First-principles data

WC gives Ag$_2$Cu$_7$Sn$_2$In in P3m1, No. 156 a formation energy of 0.1 eV/atom. RPBE gives TaMnZn in Ama2 a volume of 14 Å³/atom. DFT (LDA) predicts that PbHfCSn in P3m1 has a density of states within about 0.4 eV of the Fermi level of 0.452 states/eV per atom. DFT-PBE gives BaCaTi2O6 in P4mm (-2% biaxial strain in the (001) plane) a strain normal to the (001) plane of 8.008 %. HSEsol predicts that In$_3$GaSe$_3$S in P3m1, No. 156 has a computed band gap of 1.2 eV. DFT-r2SCAN gives a freestanding sheet of diphosphorus triselenide (P$_2$Se$_3$) (+2% uniaxial strain in its plane, at right angles to a shortest lattice vector) a computed smallest direct gap of 2.260 eV. rVV10 gives hexagonal GeSb4Te7 in P-3m1 (+1% biaxial strain in the (0001) plane) an energy relative to the unstrained cell of 1.351 meV/atom and a mean in-plane stress, positive in tension of 0.649 GPa. LAK gives Mg$_3$Cd$_2$O$_5$ in I4/mmm, No. 139 (+2.4% biaxial strain in the (100) plane) an electron effective mass of 0.26 m_e. DFT-HSE06 gives zirconium titanate (ZrTiO$_4$) in P4/mmm, No. 123 a computed band gap of 2.8 eV. In the lab, ZrTiO4 (alloy, Pbcn) shows a band gap of 3.65 eV (diffuse reflectance at room temperature). optB88-vdW predicts that Rh$_2$NiCu in Cm, No. 8 has a computed band gap of 0.0 eV. DFT-PBE predicts that vanadium monoselenide (VSe) in P6$_3$/mmc, No. 194 (on the lattice of VS) has a density of states within about 0.2 eV of the Fermi level of 0.698 states/eV per atom and a mean Fermi velocity of 3.647 10⁵ m/s. DFT-HSE06 predicts that a sheet of ZrSnS4 (+1% uniaxial strain in its plane, at right angles to a shortest lattice vector) has an electron affinity of 6.1 eV. rev-vdW-DF2 predicts that SnZnS$_2$ in R$\bar{3}$m, No. 166 (+2% uniaxial strain along [0001]) has a volume of 25 Å³/atom. PET-OMAD-S (machine-learned potential) gives layered perovskite rubidium lanthanum tantalate (+3% biaxial strain in the (110) plane, other dimensions held) an energy relative to the unstrained cell of 13.41 meV/atom and a mean in-plane stress, positive in tension of 4.281 GPa. MACE-MPA-0 (machine-learned potential) gives ordered Ba$_{0.5}$Sr$_{0.5}$HfO$_3$ in Pmm2 a shear modulus (Hill average) of 96.88 GPa, a Young's modulus (Hill average) of 241.9 GPa, a Poisson's ratio (Hill average) of 0.248, a longitudinal speed of sound in a polycrystal of 6.110 km/s, a transverse speed of sound in a polycrystal of 3.535 km/s and an elastic Debye temperature of 478.9 K. rSCAN gives SrPbTi$_2$O$_6$ in P4/mmm, No. 123 a computed smallest direct gap of 2.408 eV. HSE06@PBE predicts that SnGeSi$_2$O$_8$ in C2, No. 5 (+1.6% uniaxial strain along [100]) has a computed smallest direct gap of 5.338 eV. HSE06@PBE predicts that Ag$_2$ZnHgAs$_2$S$_6$ in P1, No. 1 (on the lattice of Ag2CdHgAs2S6) has a computed smallest direct gap of 2.535 eV. HSEsol predicts that Rb$_2$OsBr$_6$ in Fm$\bar{3}$m, No. 225 has a largest spin moment on one atom of 1.285 μB. DFT-PBEsol gives Bi2O6ScY in R3 a hole mass (harmonic mean over directions) of 0.720 m_e. PET-OMat-S (machine-learned potential) gives cadmium indium sulfide (CdIn$_2$S$_4$) in Aem2, No. 39 a formation energy of -0.6 eV/atom. HSE06@PBE predicts that 3R-MoS2 in R3m (-3% biaxial strain in the (0001) plane, other dimensions held) has a computed smallest direct gap of 2.691 eV. DFT-PBE predicts that MgZn$_2$CdO$_4$ in Pm, No. 6 has a volume of 14 Å³/atom. DFT-PBE predicts that SnSi$_7$C$_8$ in P3m1, No. 156 has a computed band gap of 0.9 eV. DFT-PBE gives CsPbCl2Br in P4/mmm (-1% uniaxial strain along [100]) a lowest optical phonon at the zone centre (negative if imaginary) of -27.88 cm⁻¹. DFT-PBEsol gives D023 HfAl3 in I4/mmm (+1% biaxial strain in the (110) plane) a volume of 17 Å³/atom. DFT-PBE predicts that Ti$_3$Ag in Pm$\bar{3}$m, No. 221 (+2% biaxial strain in the (001) plane, other dimensions held) has a computed band gap of 0.0 eV. CHGNet 0.3.0+D3(BJ) (machine-learned potential) predicts that tantalum pentoxide (Ta$_2$O$_5$) in I4/mmm, No. 139 has an energy relative to the Cmmm structure of 148.2 meV/atom. DFT-r2SCAN gives TiNiGe$_2$Si$_2$ in C2, No. 5 a volume of 14 Å³/atom. PBE+D3(BJ) gives Cu$_2$Sb$_2$Te$_5$ in P$\bar{3}$m1, No. 164 a formation energy of 0.0 eV/atom. DFT-r2SCAN gives LiCoGaF6 in P321 a largest spin moment on one atom of 2.780 μB. DFT-r2SCAN predicts that Al$_4$P$_3$As in Cm, No. 8 (-3.6% uniaxial strain along [010]) has a lattice constant a of 13.00 Å, a lattice constant b of 3.765 Å, a lattice constant c of 6.839 Å, a density of 2.773 g/cm³, a mean distance to the nearest neighbour of 2.360 Å and a shortest distance from As to its first shell of neighbours of 2.406 Å.